Computed values

KBBF (KBe2BO3F2) [R32]
functional: r²SCAN
theoretical largest energy gap near the Fermi level: 6.621 eV
theoretical energy separation between the highest filled and lowest empty states: 6.621 eV
experimental value: optical gap = 8.43 eV (UV absorption edge)

GeSc$_{2}$Te$_{4}$, In$_{Ge}$ center in a sheet, 1 in every 4 substituted
functional: LDA
theoretical largest energy gap near the Fermi level: 0.347 eV
theoretical energy separation between the highest filled and lowest empty states: 0.000 eV

ordered Sc$_{0.6}$In$_{0.2}$Ga$_{0.2}$N [Cm, no. 8], Zr$_{Sc}$ center (site 3 of 3), 1 in every 9 substituted
functional: LAK
theoretical largest energy gap near the Fermi level: 1.576 eV
theoretical energy separation between the highest filled and lowest empty states: 0.000 eV

1T-hafnium disulphide, Ti$_{Hf}$ center, 1 in every 9 substituted
functional: HSE06+D3(BJ)
theoretical largest energy gap near the Fermi level: 1.416 eV
theoretical energy separation between the highest filled and lowest empty states: 1.416 eV
experimental value: undoped HfS2 (CdI2-type layered hexagonal, P-3m1): band gap = 2.01 eV (single crystal, 300 K, optical absorption)

ordered Ge$_{0.5}$Si$_{2.5}$N$_{4}$ [Pm, no. 6], O$_{N}$ center (site 6 of 8), 1 in every 24 substituted
functional: r2SCAN+rVV10
theoretical largest energy gap near the Fermi level: 4.097 eV
theoretical energy separation between the highest filled and lowest empty states: 0.000 eV

InGa3Al2N6 [P3m1]
functional: PBEsol
theoretical largest energy gap near the Fermi level: 1.051 eV
theoretical energy separation between the highest filled and lowest empty states: 1.051 eV

Zn2SnGeO6 [R3]
functional: WC
theoretical largest energy gap near the Fermi level: 1.100 eV
theoretical energy separation between the highest filled and lowest empty states: 1.100 eV

Al$_{3}$P$_{2}$As [C222, no. 21], As$_{Al}$ (q = 0) center (next to 2 As and 2 P), 24 atoms/cell
functional: HSE06
theoretical largest energy gap near the Fermi level: 0.648 eV
theoretical energy separation between the highest filled and lowest empty states: 0.000 eV
total magnetic moment per cell: 0.000 Bohr magnetons
maximum local spin moment: 0.000 Bohr magnetons